DFT results

With PBE, we obtain for orthorhombic GeB2O5 in C2221 a volume of 15 Å³ per atom. Calculations on rhombohedral Ba3Si2O4Te3 in R3m with HSEsol yield a volume of 25 Å³ per atom. With r2SCAN+rVV10, we obtain for monoclinic potassium silver telluride (K3AgTe5) in P2/m a density of 4.34 g/cm³, an energy above competing phases of 90 meV/atom, a cohesive energy of 2.69 eV/atom and a states at Fermi level of 0.23 per eV per atom. With r²SCAN, we obtain for Li2ZnSiO4 in P-42m a bulk modulus of 109 GPa. Calculations on NiAuF6 in R-3 with PBE+U yield a largest atomic moment of 1.70 μB, a magnetisation of 0.11 T and a lead of parallel spins over the best other order of 6 meV per magnetic atom. With PBE, we obtain for sapphire (Al2O3) a bulk modulus of 230 GPa. In experiments on Al2O3 (R-3c), the bulk modulus is 239 GPa (powder, X-ray diffraction under hydrostatic compression). With r2SCAN+rVV10, we obtain for orthorhombic KAsTeO6 in Imma a volume of 13 Å³ per atom. With r2SCAN+rVV10, we obtain for orthorhombic thorium platinum arsenide (Th3Pt3As4) in Imm2 a density of 11.95 g/cm³, an energy above competing phases of 134 meV/atom, a cohesive energy of 6.14 eV/atom and a states at Fermi level of 0.39 per eV per atom. Calculations on triclinic Li3Fe3Sb2O12 in P1 with r²SCAN yield a theoretical band gap of 0.4 eV. With HSEsol, we obtain for trigonal BaGeTeO6 in P312 a magnetic moment of 0.0 μB per atom. With r²SCAN, we obtain for orthorhombic europium yttrium sulfide (EuY3S4) in Pmmm a magnetic moment of 0.0 μB per atom. With HSE06, we obtain for orthorhombic rubidium lead fluoride (Rb2PbF6) in Cmcm a theoretical least direct gap of 4.49 eV. Calculations on orthorhombic magnesium beryllium oxide (MgBe2O3) in Cmc21 with derived from r2SCAN and from AFQMC on cohesion (with the RPA's size correction) yield a cohesive energy by AFQMC per volume of 0.711 eV/Å³. Calculations on tetragonal barium osmium germanide (BaOs2Ge2) in I4/mmm with PBE yield a magnetic moment of 0.0 μB per atom. Calculations on orthorhombic lithium manganese copper arsenide (Li2Mn3CuAs3) in Pmmn with r²SCAN yield a largest atomic moment of 4.00 μB, a magnetisation of 0.00 T and a lead of parallel spins over the best other order of -414 meV per magnetic atom. Calculations on Ca5Ga3 in I4/mcm with PBE yield a theoretical band gap of 0.0 eV. With r²SCAN, we obtain for cubic Lu-Hf-Ni compound LuHfNi4 in F-43m a density of 11.74 g/cm³, an energy above competing phases of 46 meV/atom, a cohesive energy of 5.32 eV/atom and a states at Fermi level of 0.63 per eV per atom. With r²SCAN, we obtain for tetragonal calcium cobalt arsenide (CaCo2As2) in I4/mmm a theoretical band gap of 0.0 eV. Calculations on monoclinic potassium iron hydride (K2FeH5) in C2/m with HSE06 yield a theoretical least direct gap of 2.90 eV. Calculations on HfNbTe in P4/nmm with PBE yield a formation energy of -0.5 eV per atom. Calculations on tetragonal cesium rubidium silver fluoride (CsRbAgF6) in I-4m2 with r2SCANh yield a formation energy of -2.0 eV per atom. Calculations on orthorhombic Cs3SbS3 in Cmc21 with r2SCAN+rVV10 yield a formation energy of -1.1 eV per atom. Calculations on LT-LiCoO2 with DD-r2SCANH yield a theoretical band gap of 4.5 eV. With r2SCAN+rVV10, we obtain for orthorhombic Cs2IrOCl5 in Cmcm a spin polarisation of a current along its best direction of 0.0 %, a largest altermagnetic splitting of 0.00 eV and a mean altermagnetic splitting of 0.000 eV.